- ZrVPt4Ga2 in P-6m2, (1,1) superlattice: LDA formation energy -0.74 eV per atom
- SrCaCo4Ga4 in F222, (1,1) superlattice: MACE-MPA-0 (machine-learned potential) highest zone-centre vibration of the computed cell 261.9 cm⁻¹
- ZrNb2Mn in P4/mmm: LDA density of states within about 0.4 eV of the Fermi level 0.986 states/eV per atom
- CsNaZn2AsP in P4mm, 1 + 1 superlattice: mTASK hole mass (harmonic mean over directions) 0.494 m_e
- VSe2H, sheet, two layers, turned 180°, Se over H: TASK ionization potential 5.71 eV
- U2CuAuSn2 in P-6m2, (1,1) superlattice: rVV10 density of states within about 0.4 eV of the Fermi level 1.316 states/eV per atom, spin polarisation near the Fermi level 37.58 %, largest spin moment on one atom 1.976 μB
- SrGeO3 in Pm-3m: GGA-PBEsol calculated band gap 0.23 eV [measured: band gap = 2.8 eV (cubic perovskite)]
- VCoSi2 in P4/nmm: GAM density of states within about 0.4 eV of the Fermi level 0.688 states/eV per atom